DFT results

B2 WMo in Pm-3m, -4.5% uniaxial strain along [111] by EAM (force field) -> lowest zone-center optical phonon frequency (negative if imaginary) 182.8 cm^-1
aluminum antimonide in F-43m, +1.2% biaxial strain in the (111) plane by DFT (PBEsol) (remark: without LO-TO splitting) -> highest optical phonon frequency at Γ 309 cm^-1; vs measured: unstrained AlSb (F-43m): highest zone-centre phonon 319 cm⁻¹ (infrared reststrahlen reflectivity)
Ni3In2Bi2 in C2/m, -2.4% biaxial strain in the (010) plane by DFT (PBEsol) -> longest center-to-vertex distance in the Ni coordination polyhedron 2.737 Å, out-of-plane strain normal to (010) 2.421 %
ordered Sn0.25Si0.75O2 in Immm by MACE-MPA-0+D3(BJ) (machine-learned potential) (remark: without LO-TO splitting) -> highest optical phonon frequency at Γ 933 cm^-1
rock-salt SnS in Fm-3m by PW91 -> polycrystalline longitudinal sound velocity 4.412 km/s, polycrystalline transverse sound velocity 2.510 km/s, ΘD (elastic) 284.9 K; vs measured: SnS (Pnma): longitudinal speed of sound 3715 m/s (ultrasonic pulse echo), transverse speed of sound 1701 m/s (ultrasonic pulse echo); SnS (phase not stated): Debye temperature 270 K (80 K)
Ag2MnGeTe4 in I-42m by DFT (PBEsol) (remark: not the ground state) -> formation energy 0.17 eV atom⁻¹
HgMg3S2Se2 in P3m1 by MACE-MPA-0 (machine-learned potential) -> lowest zone-center optical phonon frequency (negative if imaginary) 29.16 cm^-1
CrMnV2O8 in C2/m, +1% biaxial strain in the (001) plane by DFT (PBE) -> magnetic moment 0.58 Bohr magnetons per atom
tellurium dibromide in P4_2/mnm, at 1 GPa by PBEsol+D3(BJ) (remark: doubtful) -> average electron effective mass 0.33 m_0
Ge2SeTe in Pmn21, +1.12% shear strain between [001] and [010] by HSE06@PBE -> computed Eg 0.77 eV
B2 TiAu in Pm-3m by PET-OMat-S (machine-learned potential) -> volume per atom 17.5 Å³ per atom; vs measured: volume 17.23 Å³/atom (diffraction)
InAl2As3 in P3m1 by PET-MAD-S 1.6 (machine-learned potential) -> GH 33.77 GPa, polycrystalline Young's modulus (Hill) 86.12 GPa, elastic stiffness constant C11 115.0 GPa, elastic stiffness constant C12 41.44 GPa, elastic stiffness constant C13 33.82 GPa, elastic stiffness constant C33 126.2 GPa
Co4Pd3Ni in Amm2, -2% biaxial strain in the (001) plane by WC -> magnetic moment 1.09 Bohr magnetons per atom
HfSSe in P3m1 by GW (G0W0 from PBE) -> computed Eg 1.28 eV
ordered PdSe0.5Te0.5 in P-6m2, -1% biaxial strain in the (11-20) plane by PET-OMAD-S (machine-learned potential) -> strain-induced change in total energy 1.192 meV/atom, mean in-plane stress σ∥ (positive = tensile) -0.984 GPa
Zn3Cd4SeTe6 in Cm by PET-MAD-S 1.6 (machine-learned potential) -> formation energy -0.61 eV atom⁻¹
KTaS3 in R3m, at 4 GPa by DFT (r2SCAN) -> lattice constant a 6.759 Å, c 8.378 Å, ρ 4.752 g/cm^3, mean distance to the closest neighbouring atom 2.487 Å, min. S–1NN distance 2.273 Å, longest center-to-vertex distance in the S coordination polyhedron 2.566 Å
Y2Ta2O9 in C2/m by DFT (PBE) (remark: doubtful: it includes the strain energy of another functional's geometry) -> formation energy -2.79 eV atom⁻¹
TiMo4Cr3N8 in P3m1, at 8 GPa by DFT (r2SCAN) -> lattice constant a 2.784 Å, c 21.65 Å, ρ 7.992 g/cm^3, mean distance to the closest neighbouring atom 2.079 Å, min. N–1NN distance 2.015 Å, longest center-to-vertex distance in the N coordination polyhedron 2.195 Å
TiSiO4 in P21 by DFT (PBE) (remark: doubtful) -> average electron effective mass 2.27 m_0
TaSi3C4 in P3m1 by GFN1-xTB (tight binding) -> density of states within about 0.4 eV of the Fermi energy 0.263 states/eV per atom
L12 Pd3Sn, +1% uniaxial strain along [111] by DFT (PBEsol) -> lowest zone-center optical phonon frequency (negative if imaginary) 108.6 cm^-1
In4Se3S, sheet, +1.6% biaxial strain in its plane by DFT (PBE) -> average electron effective mass 0.19 m_0
CuAl3 in I4/mmm by SCAN -> density of states within about 0.2 eV of the Fermi energy 0.336 states/eV per atom, avg. Fermi velocity vF 13.06 10⁵ m/s
K2PbSnBr6 in P4/mmm, at 0.5 GPa by B3LYP -> computed Eg 1.76 eV
HfSiGe2 in P3m1 by DFT (PBEsol) (remark: doubtful: it includes the strain energy of another functional's geometry) -> formation energy 0.37 eV atom⁻¹
Be2LaN2Cl in P-6m2 by DFT (PBE) -> average electron effective mass 0.73 m_0
Sr2ZrTiO6 in Amm2 by DFT (PBEsol) -> lowest zone-center optical phonon frequency (negative if imaginary) 70.83 cm^-1
NiCr2O4 in Fd-3m by DFT-LDA -> density of states within about 0.4 eV of the Fermi energy 0.565 states/eV per atom, spin polarization near EF 94.13 %, maximum local spin moment 2.567 μ_B; vs measured: NiCr2O4 (Fddd): ordered moment 1.83 μB (for Ni, 2 K, neutron powder diffraction)
AuAgSn8 in C222, +1.5% biaxial strain in the (001) plane by DFT (PBEsol) -> volume per atom 25.2 Å³ per atom
TiNb3Co4 in P4/mmm, +2% biaxial strain in the (001) plane by DFT (PBEsol) -> density of states within about 0.2 eV of the Fermi energy 1.311 states/eV per atom, spin polarization near EF -0.62 %, maximum local spin moment 1.083 μ_B
Li5NCl2 in R-3m, +1.5% uniaxial strain along [1-100] by PBEsol+D3(BJ) -> computed lowest direct bandgap 2.250 eV